Simulation summary

Zr2S3Se (space group C2/m), Te substituting for Se, 1 in 6
functional: LDA
remark: doubtful: it includes the strain energy of another functional's geometry
ΔE$_{sub}$: 0.8 eV

Ba$_{3}$Sr$_{3}$Ca (space group P6$_{3}$/m)
functional: PBEsol
bulk elastic modulus: 11 GPa

Cu2HgSnS4 (space group I-42m)
functional: SOGGA
atomic volume: 21 Å^3/atom

ScIrO4 (space group P21/c), (001) surface, 7.0 Å film
functional: PBEsol
DOS within ~0.2 eV of E$_{F}$: 0.695 states/eV per atom

Mn$_{2}$SnS$_{4}$ (space group Cmmm), substitutional P on the S site ($\mathrm{P_{S}}$) (5-fold site), 1 of 16 replaced
functional: HSE06
remark: doubtful
total spin magnetic moment of the cell: 0.250 Bohr magnetons
maximum local spin moment: 4.460 Bohr magnetons

β-arsenic(III) telluride (space group R-3m), two-dimensional (2D) nanosheet, 3L
functional: MS2
electron affinity χ: 4.4 eV

Rb$_{3}$CoH$_{6}$ (110) (space group Fm-3m), 11.9 Å thick film
functional: PBEsol
electron affinity χ: 1.4 eV

CaInVF$_{6}$ (space group P312), neutral Xe in an interstitial position ($\mathrm{Xe_{i}}$), simulation box of 27 atoms
functional: PBEsol
total spin magnetic moment of the cell: 6 Bohr magnetons
maximum local spin moment: 1.645 Bohr magnetons

PtCuAl$_{4}$ (100) (space group C2/m), 20.2 Å thick film
functional: HSEsol
WF: 4.2 eV

ZrCu$_{7}$Al$_{5}$ (space group C2), neutral vacant Al site ($\mathrm{Va_{Al}}$) (next to 6 Al, 7 Cu and 1 Zr), 26-atom supercell, referenced to the pure elements
functional: PBEsol
energy of formation: 2.3 eV

Pd3Au3Ga2 (space group P-62m), Zn substituting for Pd, 1 in 9
functional: PET-OMat-S (machine-learned potential)
ΔE$_{sub}$: 0.6 eV

Sr$_{2}$Cu$_{4}$ZnSi$_{3}$ (space group C222), substitutional As on the Si site ($\mathrm{As_{Si}}$) (4-fold site), 1 of 9 replaced
functional: HSE06
remark: doubtful: it includes the strain energy of another functional's geometry
ΔE$_{sub}$: -0.8 eV

ordered Hf$_{0.5}$Ti$_{0.5}$SSe (space group P3m1), substitutional N on the S site ($\mathrm{N_{S}}$) (site 2 of 4), 1 of 12 replaced
functional: r²SCAN
remark: doubtful: it includes the strain energy of another functional's geometry
ΔE$_{sub}$: 1.2 eV

VZn$_{3}$Pt$_{5}$ (space group Imm2)
functional: MACE-MPA-0 (machine-learned potential)
Debye temperature Θ$_{D}$ from the average sound velocity: 260.4 K

face-centered cubic platinum, substitutional Ir ($\mathrm{Ir_{Pt}}$), 1 of 27 replaced
functional: r²SCAN
lattice parameter a: 3.937 Å
mean dopant-site bond length (CN = 12): 2.770 Å
volume change per atom: -0.271 %

Ca2PdIn (space group P4/mmm), (110) surface, 5.0 Å film
functional: HSE06
remark: doubtful: it includes the strain energy of another functional's geometry
surface energy per unit area: 0.6 J/m^2

MgAu$_{2}$F$_{8}$ (space group P2$_{1}$/c), substitutional Ag on the Mg site ($\mathrm{Ag_{Mg}}$), 1 of 4 replaced
functional: r²SCAN
total spin magnetic moment of the cell: 1 Bohr magnetons
maximum local spin moment: 0.561 Bohr magnetons

In$_{6}$P$_{5}$As (100) (space group C2), 12.5 Å thick film
functional: LDA
electron affinity χ: 4.5 eV

Ru$_{2}$Al$_{3}$ (space group I4/mmm), substitutional Mo on the Ru site ($\mathrm{Mo_{Ru}}$), 1 of 10 replaced
functional: r²SCAN
ΔE$_{sub}$: 2.0 eV

L12 titanium trialuminide, substitutional Sn on the Al site ($\mathrm{Sn_{Al}}$), 1 of 24 replaced
functional: HSEsol
DOS within ~0.4 eV of E$_{F}$: 0.454 states/eV per atom

Sr2Rh3Pt (space group R-3m), neutral Sr vacancy, 24-atom cell, from the pure elements
functional: HSE06
remark: doubtful: it includes the strain energy of another functional's geometry
energy of formation: 3.0 eV

MgZn$_{2}$Te$_{3}$ (space group P2$_{1}$), substitutional Al on the Mg site ($\mathrm{Al_{Mg}}$), 1 of 4 replaced
functional: HSE06
remark: doubtful: the run may have ended in a false, metastable or unconverged electronic or spin state
calculated largest energy gap near the Fermi level: 1.978 eV

RbTlI2 (space group R-3m), (10-10) surface, 7.2 Å film
functional: optB88-vdW
calculated minimum direct energy gap: 2.214 eV

Mg2PN3 (space group Cmc21), In substituting for P, 1 in 8
functional: HSE06
calculated largest energy gap near the Fermi level: 3.031 eV
calculated E$_{LUMO}$ − E$_{HOMO}$: 0.927 eV
total spin magnetic moment of the cell: 2 Bohr magnetons
maximum local spin moment: 0.487 Bohr magnetons
measured: undoped Mg2PN3 (Cmc21): band gap 5.0 eV (powder, diffuse reflectance)